When CoFeB (Ima2, No. 46) is calculated with r²SCAN, the mean atomic volume is 8.8 A^3/atom. We ran r²SCAN on Cr<sub>2</sub>YB<sub>6</sub> (Immm, No. 71) and found that its mean atomic volume is 9.2 A^3/atom. When La3GaO6 (Cmc21) is calculated with r²SCAN, the mean atomic volume is 15.8 A^3/atom. We ran HSE on marcasite-type OsAs<sub>2</sub> and found that its mean atomic volume is 16.8 A^3/atom. As measured, it has a volume of 16.66 Å³/atom (298 K, diffraction).